Mg₃Cd₂Se₅ (I-4m2, #119) | HSE06 | calculated Eg: 2.49 eV
Cu₇Si₂ (P-3m1, #164), external pressure of 6 GPa | PBEsol | D(E) averaged from about 0.2 eV below to about 0.2 eV above EF: 0.234 states/eV per atom
Ti3Ni4Ge4 (Immm) | LDA (remark: doubtful: the average over energy may be far from the value at the Fermi level itself, and can even change the other way) | D(E) averaged from about 0.4 eV below to about 0.4 eV above EF: 0.618 states/eV per atom
Ni₇Ge (Pmm2, #25) | PBEsol | D(E) averaged from about 0.2 eV below to about 0.2 eV above EF: 1.588 states/eV per atom | spin polarisation of the electronic states near the Fermi level: -57.03 % | maximum local spin moment: 0.548 μ_B
tetragonal platinum monosulfide, biaxial ε∥ = -1.5%, (001) plane | GW (G0W0 from PBE) | calculated Eg^dir: 1.087 eV; vs measured: unstrained PtS (P42/mmc): optical gap 0.8 eV (300 K, direct)
Cu5Al4 (I4/mmm), -3% uniaxial strain along [100] | PBEsol | average volume per atom: 12.9 Å³/atom
In₄Sc₂Ca (I4/mmm, #139) | PET-OMat-S (machine-learned potential) | average volume per atom: 25.2 Å³/atom
SrMnBi2 (I-4m2), at 1.5 GPa | HISS | maximum local spin moment: 4.402 μ_B; vs measured: SrMnBi2 (I4/mmm) at ambient pressure: ordered moment 3.75 μB (single crystal, for Mn, 10 K, single-crystal neutron diffraction)
antiperovskite SnCa₃O (Pm-3m, #221), biaxial ε∥ = +1.5%, (110) plane | r2SCAN | strain energy: 4.164 meV/atom | average in-plane stress (σxx + σyy)/2 (tensile > 0): 2.083 GPa
IrRhSrGe₂ (I-4m2, #119) | PET-MAD-S 1.6 (machine-learned potential) | elastic stiffness constant C44: 60.28 GPa | Poisson's ratio from the Hill-averaged bulk and shear moduli: 0.209 | longitudinal sound speed in the polycrystalline material: 4.289 km s⁻¹ | transverse sound velocity vt of the polycrystalline aggregate: 2.602 km s⁻¹ | ΘD (elastic): 319.8 K
AuRbF₆ (R-3, #148), biaxial ε∥ = +1%, (0001) plane | PBEsol | strain energy: -0.265 meV/atom | average in-plane stress (σxx + σyy)/2 (tensile > 0): 0.304 GPa
ilmenite-type magnesium metagermanate (R-3, #148), +1% uniaxial strain parallel to [0001] | HSE06 | average volume per atom: 9.7 Å³/atom; vs measured: unstrained MgGeO3 (R-3): volume 9.67 Å³/atom (diffraction)
BaSrLa2CoTe2O12 (R3) | r2SCAN | formation energy from the elements: -2.42 eV per atom
CoNi₄La (Cmmm, #65) | SevenNet-l3i5 (machine-learned potential) | average volume per atom: 14.3 Å³/atom
CrLi₂Br₄ (C2/m, #12) | HSE06 | calculated Eg: 2.94 eV
Au₂PdNi₃Ta₂ (Ibam, #72), Ibam chemical order, 25% hetero-pairs | LDA | calculated Eg: 0.00 eV
Pd₉MnTa₂ (I4/mmm, #139), I4/mmm chemical order, 56% hetero-pairs | r2SCAN | average volume per atom: 15.1 Å³/atom
Ta2Ru (C2/m), -2.4% uniaxial strain along [100] | PBEsol+DMFT | maximum PM-phase persistent d-shell moment: 0.101 μ_B | max. d-shell μ_inst: 1.520 μ_B | quasiparticle mass renormalization: 1.064
Ba2SrScO6 (Fm-3m) | PET-OMat-S (machine-learned potential) | lowest zone-center optical phonon frequency (negative if imaginary): -139.0 cm⁻¹
CoNi2Al3 (P4/mmm) | r2SCAN | D(E) averaged from about 0.2 eV below to about 0.2 eV above EF: 0.440 states/eV per atom | Hill-averaged shear modulus GH: 97.65 GPa | VRH-averaged elastic modulus E: 248.8 GPa | elastic stiffness constant C11: 281.2 GPa | elastic stiffness constant C12: 122.7 GPa | elastic stiffness constant C13: 153.6 GPa
C15 Ni₂Lu, at the lattice parameters of PuNi₂ | MACE-MPA-0 (machine-learned potential) | Hill-averaged shear modulus GH: 46.78 GPa | VRH-averaged elastic modulus E: 122.9 GPa | elastic stiffness constant C11: 158.0 GPa | elastic stiffness constant C12: 86.13 GPa | elastic stiffness constant C44: 55.80 GPa | Poisson's ratio from the Hill-averaged bulk and shear moduli: 0.314
CuLiNaF₆ (P-31c, #163) | OFR2 (remark: doubtful: the average over energy may be far from the value at the Fermi level itself, and can even change the other way) | D(E) averaged from about 0.4 eV below to about 0.4 eV above EF: 0.319 states/eV per atom
MoNb₂ZrB₄ (R-3m, #166) | PET-OMAD-S (machine-learned potential) | elastic stiffness constant C44: 170.8 GPa | Poisson's ratio from the Hill-averaged bulk and shear moduli: 0.226 | longitudinal sound speed in the polycrystalline material: 7.261 km s⁻¹ | transverse sound velocity vt of the polycrystalline aggregate: 4.321 km s⁻¹ | ΘD (elastic): 618.0 K
VNbCu₂O₆ (R3, #146), -3% uniaxial strain parallel to [0001] | r2SCAN (remark: doubtful) | conduction-band effective mass: 2.94 m_e
KCO₂H (Cmcm, #63), biaxial ε∥ = -2%, (100) plane | optPBE-vdW | calculated Eg: 4.40 eV
YFeO3 (Imma) | MACE-MPA-0 (machine-learned potential) | bulk modulus K: 159 GPa
Pt₈Fe (I4/mmm, #139) | PBEsol | calculated Eg: 0.00 eV
MgNb3Ir2NiIn2 (Amm2) | r2SCAN | formation energy from the elements: -0.30 eV per atom
Ta2MoSe4Te2 (P3m1), +3% biaxial strain in the (0001) plane | HSE12s+SOC | D(E) averaged from about 0.2 eV below to about 0.2 eV above EF: 0.424 states/eV per atom
IrSr₃ (P6₃22, #182) | MACE-MPA-0 (machine-learned potential) | average volume per atom: 41.1 Å³/atom
VCu₂CaS₄ (I-42m, #121), external pressure of 3 GPa | r2SCAN | density: 3.675 g/cc | average nearest-neighbor distance ⟨dNN⟩: 2.290 Å | mean bond length between the V site and its 4 nearest neighbours: 2.207 Å
potassium thioarsenate (K₃AsS₄) (I-43m, #217) | r2SCAN | formation energy from the elements: -1.04 eV per atom